Computed values

## Hg3Zn3S4Se2 (space group P3m1), -1.5% uniaxial strain along [11-20]
HSE06 results
lattice parameter a: 4.067 Å
unit-cell parameter c: 20.21 Å
crystallographic density Dx: 6.287 g cm⁻³
average distance from each atom to its closest neighbor: 2.452 Å
shortest Zn nearest-neighbour distance: 2.334 Å
maximum first-shell Zn–neighbour separation r_max: 2.481 Å

## barium chromate(VI) (space group I4₁/a)
r2SCAN results
lattice parameter a: 5.340 Å
unit-cell parameter c: 13.23 Å
crystallographic density Dx: 4.459 g cm⁻³
average distance from each atom to its closest neighbor: 1.842 Å
shortest Cr nearest-neighbour distance: 1.657 Å
maximum first-shell Cr–neighbour separation r_max: 1.657 Å
observed: BaCrO4 (Pnma): density 4.498 g/cm³ (293 K)

## In₂CaSiO₆ (space group Cc), -1.2% biaxial strain in the (001) plane
r2SCAN results
lattice parameter a: 10.65 Å
unit-cell parameter b: 9.019 Å
unit-cell parameter c: 5.614 Å
crystallographic density Dx: 5.080 g cm⁻³
average distance from each atom to its closest neighbor: 1.894 Å
shortest O nearest-neighbour distance: 1.612 Å

## Cu₅Ta (space group P4/mmm)
r2SCAN results
lattice parameter a: 2.732 Å
unit-cell parameter c: 10.16 Å
crystallographic density Dx: 10.92 g cm⁻³
average distance from each atom to its closest neighbor: 2.525 Å
smallest separation between any copper atom and another atom: 2.480 Å

## rhombohedral elemental phosphorus, -3% biaxial strain in the (0001) plane
r2SCAN+D3(BJ) results
lattice parameter a: 3.336 Å
unit-cell parameter c: 9.285 Å
crystallographic density Dx: 3.448 g cm⁻³
average distance from each atom to its closest neighbor: 2.255 Å
shortest P nearest-neighbour distance: 2.255 Å
maximum first-shell P–neighbour separation r_max: 2.255 Å
observed: unstrained P (cubic P4, I-43m): density 1820 kg/m³ (298 K)

## Rb4HfS4 (space group I-42m), at 1 GPa
HSE06 results
lattice parameter a: 7.712 Å
unit-cell parameter c: 12.22 Å
crystallographic density Dx: 2.965 g cm⁻³
average distance from each atom to its closest neighbor: 2.736 Å
shortest Rb nearest-neighbour distance: 3.149 Å
maximum first-shell Rb–neighbour separation r_max: 3.191 Å

## chlorine azide (space group Cmc2₁)
HSE06+D3 results
lattice parameter a: 5.777 Å
unit-cell parameter b: 11.76 Å
unit-cell parameter c: 4.370 Å
crystallographic density Dx: 1.734 g cm⁻³
average distance from each atom to its closest neighbor: 1.305 Å
shortest Cl nearest-neighbour distance: 1.719 Å

## NiRu₂Mo (space group P4/mmm)
r2SCAN results
lattice parameter a: 3.811 Å
unit-cell parameter c: 3.654 Å
crystallographic density Dx: 11.16 g cm⁻³
average distance from each atom to its closest neighbor: 2.640 Å
shortest Mo nearest-neighbour distance: 2.640 Å
maximum first-shell Mo–neighbour separation r_max: 2.695 Å

## perfluoromethane (space group C2/c)
r2SCAN+D3(BJ) results
remark: doubtful
lattice parameter a: 8.354 Å
unit-cell parameter b: 4.213 Å
unit-cell parameter c: 8.261 Å
average distance from each atom to its closest neighbor: 1.324 Å
observed: a = 8.435, b = 4.32, c = 8.48 Å (diffraction, on the paper's own axes)

## Sn₃Co₂ (space group P4̄c2), -1% biaxial strain in the (001) plane
PBEsol results
lattice parameter a: 5.969 Å
unit-cell parameter c: 9.720 Å
crystallographic density Dx: 9.092 g cm⁻³
average distance from each atom to its closest neighbor: 2.515 Å
shortest Co nearest-neighbour distance: 2.509 Å
maximum first-shell Co–neighbour separation r_max: 2.650 Å

## fluorite-type magnesium difluoride
r2SCAN results
lattice parameter a: 4.904 Å
crystallographic density Dx: 3.510 g cm⁻³
average distance from each atom to its closest neighbor: 2.123 Å
observed: MgF2 (sellaite, rutile type, P42/mnm): density 3.177 g/cm³ (291 K, X-ray diffraction)

## Ir₅Ni (space group Cmmm), +1% biaxial strain in the (001) plane
r2SCAN results
lattice parameter a: 3.853 Å
unit-cell parameter b: 11.56 Å
unit-cell parameter c: 3.753 Å
crystallographic density Dx: 20.26 g cm⁻³
average distance from each atom to its closest neighbor: 2.667 Å
shortest Ir nearest-neighbour distance: 2.661 Å

## V₂PtS₆ (space group C2/m), +1% uniaxial strain along [010]
r2SCAN+D3(BJ) results
lattice parameter a: 11.68 Å
unit-cell parameter b: 3.098 Å
unit-cell parameter c: 9.604 Å
crystallographic density Dx: 5.166 g cm⁻³
average distance from each atom to its closest neighbor: 2.343 Å
shortest V nearest-neighbour distance: 2.362 Å

## Au7AgCuSn3 (space group Imm2)
r2SCAN results
lattice parameter a: 4.203 Å
unit-cell parameter b: 4.236 Å
unit-cell parameter c: 24.90 Å
crystallographic density Dx: 14.28 g cm⁻³
average distance from each atom to its closest neighbor: 2.918 Å
shortest Cu nearest-neighbour distance: 2.837 Å

## hexagonal molybdenum(IV) telluride
r2SCAN+rVV10 results
lattice parameter a: 3.542 Å
unit-cell parameter c: 14.18 Å
crystallographic density Dx: 7.568 g cm⁻³
average distance from each atom to its closest neighbor: 2.721 Å
shortest Mo nearest-neighbour distance: 2.721 Å
maximum first-shell Mo–neighbour separation r_max: 2.721 Å
observed: a = 3.519, c = 13.964 Å (2H, slightly Te-deficient, MoTe2-x with x 0.01-0.1), density 7.7 g/cm³ (hexagonal, 298 K)

## Sc6As4TeS (space group C2/m), -1% uniaxial strain along [001]
r2SCAN results
lattice parameter a: 6.752 Å
unit-cell parameter b: 11.72 Å
unit-cell parameter c: 6.660 Å
crystallographic density Dx: 4.868 g cm⁻³
average distance from each atom to its closest neighbor: 2.671 Å
shortest As nearest-neighbour distance: 2.660 Å

## MoH₃F₃ (space group R3m), at 8 GPa
HSE06+D3 results
lattice parameter a: 6.323 Å
unit-cell parameter c: 4.675 Å
crystallographic density Dx: 4.799 g cm⁻³
average distance from each atom to its closest neighbor: 1.758 Å
shortest F nearest-neighbour distance: 2.057 Å
maximum first-shell F–neighbour separation r_max: 2.137 Å

## TaTi₄C₅ (space group I4/m)
r2SCAN results
lattice parameter a: 6.889 Å
unit-cell parameter c: 4.360 Å
crystallographic density Dx: 6.942 g cm⁻³
average distance from each atom to its closest neighbor: 2.164 Å
shortest Ti nearest-neighbour distance: 2.160 Å
maximum first-shell Ti–neighbour separation r_max: 2.191 Å

## V₂NbTiN₄ (space group P4/mmm)
r2SCAN results
lattice parameter a: 2.995 Å
unit-cell parameter c: 8.448 Å
crystallographic density Dx: 6.546 g cm⁻³
average distance from each atom to its closest neighbor: 2.082 Å
shortest Ti nearest-neighbour distance: 2.071 Å
maximum first-shell Ti–neighbour separation r_max: 2.118 Å

## Al8SiCN4S2 (space group Amm2), -1.5% uniaxial strain along [100]
r2SCAN results
lattice parameter a: 6.727 Å
unit-cell parameter b: 6.760 Å
unit-cell parameter c: 9.621 Å
crystallographic density Dx: 2.855 g cm⁻³
average distance from each atom to its closest neighbor: 2.006 Å
shortest Si nearest-neighbour distance: 2.265 Å

## AsSe (space group P21/c)
r2SCAN+D3(BJ) results
lattice parameter a: 6.747 Å
unit-cell parameter b: 13.86 Å
unit-cell parameter c: 10.01 Å
crystallographic density Dx: 4.768 g cm⁻³
average distance from each atom to its closest neighbor: 2.385 Å
conventional unit-cell parameter β: 113.6 °
observed: a = 6.73 Å (single crystal, single-crystal X-ray diffraction, on the paper's own axes), density 4.811 g/cm³ (monoclinic)

## AlGaCu₂S₄ (space group I4̄), +1.5% uniaxial strain along [110]
HSE06 results
lattice parameter a: 5.394 Å
unit-cell parameter c: 10.41 Å
crystallographic density Dx: 3.859 g cm⁻³
average distance from each atom to its closest neighbor: 2.286 Å
shortest S nearest-neighbour distance: 2.264 Å
maximum first-shell S–neighbour separation r_max: 2.344 Å

## SrLa2Cu3Ag3 (space group P-62m), -0.8% uniaxial strain along [11-20]
r2SCAN results
lattice parameter a: 7.864 Å
unit-cell parameter c: 3.936 Å
crystallographic density Dx: 6.975 g cm⁻³
average distance from each atom to its closest neighbor: 2.802 Å
shortest La nearest-neighbour distance: 3.228 Å
maximum first-shell La–neighbour separation r_max: 3.288 Å

## tricalcium tungstate (space group P2₁/c), at 3 GPa
HSE06 results
lattice parameter a: 5.503 Å
unit-cell parameter b: 5.786 Å
unit-cell parameter c: 9.646 Å
crystallographic density Dx: 5.250 g cm⁻³
average distance from each atom to its closest neighbor: 2.028 Å
shortest O nearest-neighbour distance: 1.907 Å
observed: Ca3WO6 (P21/c): a = 5.54, b = 5.79 Å (powder XRD, on the paper's own axes)